With LDA, we obtain for the (110) TiIrO<sub>4</sub> surface [#109] (thickness t = 6.9 Å) an average DOS within approximately ±0.2 eV of the Fermi level of 0.635 states/eV per atom.
With r2SCAN+SOC, we obtain for substitutional silver on the copper site (Ag<sub>Cu</sub>) in V<sub>5</sub>Cu [#12] (1/4 substitution) an average DOS within approximately ±0.4 eV of the Fermi level of 1.090 states/eV per atom.
Calculations on a neutral hydrogen interstitial (H<sub>i</sub>) in Ga<sub>5</sub>NPAs<sub>3</sub> [#8] (cell size N<sub>atoms</sub> = 30) with r2SCAN+D4 yield a calculated largest spacing between adjacent energy levels near the Fermi level of 0.389 eV and a calculated HOMO-LUMO gap of 0.000 eV.
With PBEsol, we obtain for a neutral oxygen interstitial (O<sub>i</sub>) in Sc<sub>4</sub>CoPd<sub>2</sub>Zn [#166] (cell size N<sub>atoms</sub> = 32) an average DOS within approximately ±0.4 eV of the Fermi level of 0.659 states/eV per atom.
With HSE06, we obtain for a neutral mercury-on-cadmium antisite defect (HgCd) (site 1 of 2) in ordered Cd<sub>0.75</sub>Hg<sub>0.25</sub>Se [#26] (cell size N<sub>atoms</sub> = 32) a calculated largest spacing between adjacent energy levels near the Fermi level of 0.971 eV and a calculated HOMO-LUMO gap of 0.971 eV.
Calculations on a neutral vacancy on the phosphorus sublattice (VP) (site 1 of 4) in InAl<sub>6</sub>P<sub>4</sub>As<sub>3</sub> [#160] (cell size N<sub>atoms</sub> = 42) with N12 (remark: doubtful) yield a cell spin magnetic moment of 0.377 μ_B and a maximum local spin moment of 0.018 μ_B.
Calculations on the (001) YP<sub>5</sub> surface [#11] (thickness t = 5.2 Å) with r2SCAN yield a calculated band-gap energy of 0.00 eV.
With PBEsol, we obtain for substitutional chromium on the niobium site (CrNb) (site 2 of 2) in Nb<sub>2</sub>C [#62] (1/16 substitution) an average DOS within approximately ±0.4 eV of the Fermi level of 0.474 states/eV per atom.
With HSE06, we obtain for substitutional lead on the gallium site (PbGa) in ScAg<sub>2</sub>GaS<sub>4</sub> [#82] (1/5 substitution) a calculated largest spacing between adjacent energy levels near the Fermi level of 1.639 eV, a calculated HOMO-LUMO gap of 0.635 eV, a cell spin magnetic moment of 1 μ_B and a maximum local spin moment of 0.119 μ_B.
With N12, we obtain for NaCuP6O16 [C2/m] an average electron effective mass of 0.74 m₀.
Calculations on Sb<sub>4</sub>As<sub>2</sub>TeS<sub>3</sub> [#8] with LDA (remark: doubtful: it includes the strain energy of another functional's geometry) yield an E<sub>form</sub> of -0.19 eV per atom.
Calculations on the (100) WCrB surface [#71] (thickness t = 6.1 Å) with r2SCAN yield a work function φ of 4.39 eV.
With r2SCAN+D3(BJ), we obtain for Hf<sub>2</sub>ZrNbS<sub>8</sub> [#156] an a-axis lattice constant of 3.579 Å and a c of 23.45 Å.
With PET-MAD-S 1.6 (machine-learned potential), we obtain for the (110) Fr<sub>2</sub>Ni<sub>3</sub>Te<sub>4</sub> surface [#69] (thickness t = 5.7 Å) an E<sub>surf</sub> of 0.48 J m-2.
With MACE-MPA-0 (machine-learned potential), we obtain for a neutral yttrium-on-tin antisite defect (YSn) (8-fold site) in La<sub>2</sub>Y<sub>4</sub>Sn<sub>3</sub>O<sub>2</sub> [#139] (33 atoms per supercell, pure elements as reference) a ΔE<sub>f</sub> of 5.45 eV.
Calculations on the (110) surface of Ti5Ni3 [P4/mmm] (10.5 Å film) with HISS yield a work function φ of 3.93 eV.
With r2SCAN+SOC, we obtain for VIr3 [P63/mmc] a V/N of 13.8 Å3/atom. Experiment gives VIr3 (Pm-3m) a volume of 13.83 Å³/atom (diffraction).
With HSE06, we obtain for AuAgSn<sub>2</sub> [#11] an average DOS within approximately ±0.2 eV of the Fermi level of 0.355 states/eV per atom.
Calculations on La<sub>4</sub>Ru<sub>4</sub>AlGa [#5] with r2SCAN yield a V/N of 22.2 Å3/atom.
With PBEsol, we obtain for substitutional tin on the indium site (SnIn) in MnRh<sub>2</sub>In [#123] ((001)-oriented, in-plane biaxial strain of -1%, 1 of 8 sites doped) an a-axis lattice constant of 3.059 Å, a c of 6.268 Å, an average distance from the dopant site to its 14 nearest neighbors of 2.881 Å and a change in average atomic volume of -0.040 %.
Calculations on Zr<sub>2</sub>NiGeSi [#12] with r2SCAN+rVV10 yield an average DOS within approximately ±0.4 eV of the Fermi level of 0.507 states/eV per atom.
With r2SCAN, we obtain for Nb<sub>2</sub>Ir<sub>2</sub>GaBi [#122] (remark: doubtful) an average electron effective mass of 0.28 m₀.
With PBEsol, we obtain for the (110) IrRh<sub>4</sub>Al<sub>5</sub> surface [#123] (thickness t = 8.4 Å) an E<sub>surf</sub> of 2.12 J m-2.
With optB88-vdW, we obtain for a neutral Zr vacancy (site 1 of 2) in Zr2Ta2WC5 [Cm] (30-atom cell, from the pure elements) (remark: doubtful: it includes the strain energy of another functional's geometry) a ΔE<sub>f</sub> of 5.30 eV.